{"compound": "Sn3Si11C2", "space_group": "P3m1, #156", "method": "DFT-r2SCAN", "cell length a [Å]": 3.806, "c-axis length [Å]": 25.45}
{"compound": "zinc-blende HgSe", "space_group": "F-43m", "system": "In substituting for Hg, 1 in 16", "method": "DFT-r2SCAN", "cell length a [Å]": 6.202, "average distance from the dopant site to its 4 nearest neighbors [Å]": 2.633, "volume change per atom [%]": 0.887}
{"compound": "Ti3Co2Cu3", "space_group": "P-62m, #189", "method": "DFT-r2SCAN", "cell length a [Å]": 6.537, "c-axis length [Å]": 2.855}
{"compound": "SnTeS4", "system": "substitutional Ta on the Sn site (Ta_Sn) in a sheet, 1 out of 12", "method": "DFT-r2SCAN", "cell length a [Å]": 3.741, "unit cell dimension b [Å]": 6.516, "height difference Δz between the highest and lowest atoms [Å]": 3.068, "average distance from the dopant site to its 6 nearest neighbors [Å]": 2.478, "change in the in-plane area per atom [%]": 0.194}
{"compound": "Rb5AuO2Te", "space_group": "P4/mmm, #123", "method": "DFT-r2SCAN", "cell length a [Å]": 5.674, "c-axis length [Å]": 9.517, "crystallographic density Dx [g/cm³]": 4.249, "avg. NN distance rNN [Å]": 2.662, "mean bond length at the Au site for 2-fold coordination [Å]": 2.009}
{"compound": "Pb6Sn2Se7Te", "space_group": "Pm, #6", "method": "DFT-r2SCAN", "cell length a [Å]": 10.72, "unit cell dimension b [Å]": 4.375, "c-axis length [Å]": 10.77}
{"compound": "YNi3Si3", "space_group": "I4/mmm, #139", "method": "DFT-r2SCAN", "cell length a [Å]": 3.944, "c-axis length [Å]": 24.42}
{"compound": "InGa2Al3As6", "space_group": "R3, #146", "system": "substitutional C on the As site (C_As) (site 3 of 4), 1 out of 24", "method": "DFT-r2SCAN", "cell length a [Å]": 6.950, "c-axis length [Å]": 19.82, "average distance from the dopant site to its 4 nearest neighbors [Å]": 2.022, "volume change per atom [%]": -2.727}
{"compound": "TlHgGaF6", "space_group": "P312, #149", "system": "substitutional In on the Tl site (In_Tl), dopant: In, 25%", "method": "DFT-HSE06", "cell length a [Å]": 5.747, "c-axis length [Å]": 5.816, "average distance from the dopant site to its 6 nearest neighbors [Å]": 2.831, "volume change per atom [%]": -0.573}
{"compound": "TlHgAsS3", "space_group": "Cmce, #64", "lab value": "a = 8.123, b = 9.135, c = 16.188 Å (diffraction, on the paper's own axes)", "method": "DFT-r2SCAN", "cell length a [Å]": 8.270, "unit cell dimension b [Å]": 9.212, "c-axis length [Å]": 16.50}
{"compound": "Y2RhSi3", "space_group": "P63/mmc, #194", "lab value": "a = 8.086, c = 7.829 Å", "method": "DFT-r2SCAN", "cell length a [Å]": 8.141, "c-axis length [Å]": 7.962}
{"compound": "Al5As2Sb3", "space_group": "Cm, #8", "system": "substitutional Se on the As site (Se_As) (site 1 of 2), 1 out of 6", "method": "DFT-r2SCAN", "cell length a [Å]": 13.95, "unit cell dimension b [Å]": 4.270, "c-axis length [Å]": 10.33, "average distance from the dopant site to its 4 nearest neighbors [Å]": 2.593, "volume change per atom [%]": 0.315}
{"compound": "Rh3Pt4Pd", "space_group": "C2/m", "system": "Ag substituting for Rh (next to 8 Pt and 4 Rh), 1 in 12", "method": "DFT-r2SCAN", "cell length a [Å]": 5.492, "unit cell dimension b [Å]": 5.486, "c-axis length [Å]": 8.289, "average distance from the dopant site to its 12 nearest neighbors [Å]": 2.770, "volume change per atom [%]": 0.619}
{"compound": "greenockite (cadmium monosulfide)", "system": "substitutional Sn on the Cd site (Sn_Cd), 1 out of 24", "method": "DFT-HSE06", "cell length a [Å]": 4.190, "c-axis length [Å]": 6.790, "average distance from the dopant site to its 4 nearest neighbors [Å]": 2.759, "volume change per atom [%]": 1.228}
{"compound": "Sr2HgP2", "space_group": "Cmc21, #36", "method": "DFT-r2SCAN", "cell length a [Å]": 4.341, "unit cell dimension b [Å]": 16.60, "c-axis length [Å]": 7.496}
{"compound": "Cu2GaAlTe4", "space_group": "I-42m, #121", "method": "DFT-r2SCAN", "cell length a [Å]": 6.010, "c-axis length [Å]": 12.11}
{"compound": "Mn2Fe3", "space_group": "P4/mmm, #123", "method": "DFT-r2SCAN", "remark": "doubtful: the cells may be in different spin or electronic states, so their differences needn't come from the stated change", "cell length a [Å]": 2.534, "c-axis length [Å]": 19.45}
{"compound": "Nb3MoCo8", "space_group": "P3m1, #156", "system": "substitutional Cu on the Co site (Cu_Co) (site 4 of 4), dopant: Cu, 12.5%", "method": "DFT-r2SCAN", "cell length a [Å]": 4.780, "c-axis length [Å]": 7.806, "average distance from the dopant site to its 6 nearest neighbors [Å]": 2.418, "volume change per atom [%]": 0.600}
{"compound": "Hf2PtSe3Te3", "space_group": "Cm, #8", "method": "HSE06+D3", "cell length a [Å]": 14.64, "unit cell dimension b [Å]": 3.848, "c-axis length [Å]": 8.912, "crystallographic density Dx [g/cm³]": 8.137, "avg. NN distance rNN [Å]": 2.634, "lattice parameter β (conventional cell) [deg]": 107.7}
{"compound": "YAlN2", "space_group": "P-4m2, #115", "method": "DFT-r2SCAN", "cell length a [Å]": 3.411, "c-axis length [Å]": 4.812}
{"compound": "TiTe2 (titanium(IV) telluride)", "space_group": "P63mc, #186", "system": "substitutional As on the Te site (As_Te) (site 1 of 2), 1 out of 16", "method": "r2SCAN+D3(BJ)", "cell length a [Å]": 3.759, "c-axis length [Å]": 13.29, "average distance from the dopant site to its 3 nearest neighbors [Å]": 2.512, "volume change per atom [%]": -1.360}
{"compound": "Hf2CoNi3Si4", "space_group": "P-4m2, #115", "system": "substitutional Bi on the Si site (Bi_Si) (next to 2 Co, 2 Ni and 1 Si), dopant: Bi, 12.5%", "method": "DFT-PBEsol", "cell length a [Å]": 3.765, "c-axis length [Å]": 9.838, "average distance from the dopant site to its 5 nearest neighbors [Å]": 2.506, "volume change per atom [%]": 5.819}
{"compound": "Pb4SSe2Te", "space_group": "Cmmm, #65", "system": "substitutional P on the Se site (P_Se), 1 out of 8", "method": "DFT-r2SCAN", "cell length a [Å]": 8.783, "unit cell dimension b [Å]": 12.39, "c-axis length [Å]": 4.353, "average distance from the dopant site to its 6 nearest neighbors [Å]": 2.950, "volume change per atom [%]": -1.260}
{"compound": "NiCu2Al", "space_group": "P4/mmm, #123", "method": "DFT-r2SCAN", "cell length a [Å]": 3.539, "c-axis length [Å]": 3.711}